First-principles data

Crystal & Symmetry & System & Theory & Remark & Result & experiment \\
\hline
BaTi$_{2}$O$_{5}$ (barium dititanate) & #5 & - & HSE06 & - & theoretical minimum direct band gap 4.21 eV; theoretical band gap with SOC 3.68 eV & optical gap = 3.4 eV (roughly, at an unstated temperature, from the optical absorption edge, on a single crystal) \\
(111)-oriented Y$_{3}$InO$_{6}$ surface & #206 & - & r²SCAN & - & ionization potential 5.82 eV & - \\
SrPb$_{3}$S$_{4}$ & #166 & - & r²SCAN & - & high-frequency dielectric constant ε$_{∞}$ (r2SCAN) 9.12 & - \\
RaMg$_{2}$Sb$_{2}$O$_{8}$ & #148 & - & r²SCAN & - & magnetization M 0.00 Bohr magnetons per atom & - \\
Fe$_{13}$Ga$_{3}$ & #221 & - & r²SCAN & - & photon-energy span of the hyperbolic band 0.00 eV; chroma √(a*² + b*²) 2; perceptual lightness L* 78; a* -2; CIE b* 1; minimum principal-axis plasma energy ħω_p,min 5.01 eV & - \\
LiAlSe2 & Pna21 & - & HSE06 & - & theoretical E$_{gap}$ 4.17 eV & band gap = 3.6 eV (powder, optical band gap) \\
Sr$_{5}$Ag$_{2}$O$_{8}$ & #139 & - & HSE06 & - & theoretical minimum direct band gap 2.34 eV & - \\
Y$_{2}$HfO$_{5}$ & #63 & - & r²SCAN & - & shear modulus 51 GPa; Young modulus 139 GPa & - \\
Zr$_{6}$RuO & #2 & - & r²SCAN & - & magnetization M 0.00 Bohr magnetons per atom & - \\
Nd$_{3}$Ga$_{5}$SiO$_{14}$ & #143 & - & r²SCAN & - & hydrostatic piezoelectric strain constant 23.1 pC/N; minimum principal piezoelectric strain coefficient for a field along the polar axis 6.5 pC/N; max. piezoelectric shear coefficient d$_{shear}$ 13.1 pC/N; maximum thickness-shear electromechanical coupling coefficient k² 3.99 % & - \\
high-temperature trivanadium pentoxide & - & - & r²SCAN & - & energy width ΔE of the transparent range above the lowest plasmon resonance 0.00 eV; photon-energy span of the hyperbolic band 0.00 eV; chroma √(a*² + b*²) 36; perceptual lightness L* 37; a* 32; CIE b* -16 & - \\
Ba$_{4}$SnS$_{5}$ & #79 & - & r²SCAN+rVV10 & - & calculated density 4.39 g cm⁻³; signed distance to the hull of all other phases (positive above) 41 meV atom⁻¹; energy of cohesion 4.82 eV atom⁻¹ & - \\
(11$\bar{2}$0)-oriented Ca$_{4}$IrO$_{6}$ surface & #167 & - & r²SCAN & - & ionization potential 3.04 eV & - \\
Ca3WO6 & R-3 & (11-20) surface, another cut & r²SCAN+rVV10 & may be polar & surface energy per unit area 1.93 J/m^2 & - \\
Cs$_{2}$Pd$_{3}$Se$_{4}$ & #69 & - & r²SCAN+rVV10 & - & magnetization M 0.00 Bohr magnetons per atom & - \\
RuIr2Te6 & C2/m & - & HSE06 & - & cell volume per atom 24.2 Å^3/atom & - \\
Cs2TcF6 & P-3m1 & - & r²SCAN & - & κ-weighted median phonon MFP (r2SCAN, BTE, 300 K) 5.7 nm; relative weight of four-phonon processes in the scattering of heat-conducting phonons at 300 K (r2SCAN Boltzmann transport) 29.8 % & - \\
(331)-oriented MgCu$_{4}$In surface & #216 & - & r²SCAN & - & surface energy per unit area 1.43 J/m^2 & - \\
V6RhCu & Pm-3 & (210) surface & r²SCAN & - & WF 4.13 eV & - \\
BaMgGe & P4/nmm & - & r²SCAN & - & formation energy from the elements -0.63 eV atom⁻¹ & - \\
Li$_{4}$Sn$_{5}$O$_{12}$ & #15 & - & r²SCAN+U & - & theoretical minimum direct band gap 2.82 eV & - \\
Pb2IClF2 & P4mm & - & r²SCAN+rVV10 & - & calculated density 7.38 g cm⁻³; signed distance to the hull of all other phases (positive above) 12 meV atom⁻¹; energy of cohesion 3.67 eV atom⁻¹ & - \\
V$_{3}$MoO$_{6}$ & #155 & - & r²SCAN+rVV10 & - & calculated density 5.63 g cm⁻³; signed distance to the hull of all other phases (positive above) 32 meV atom⁻¹; energy of cohesion 6.27 eV atom⁻¹ & - \\
La$_{2}$GdO$_{3}$ & #71 & - & r²SCAN & - & formation energy from the elements -3.02 eV atom⁻¹ & - \\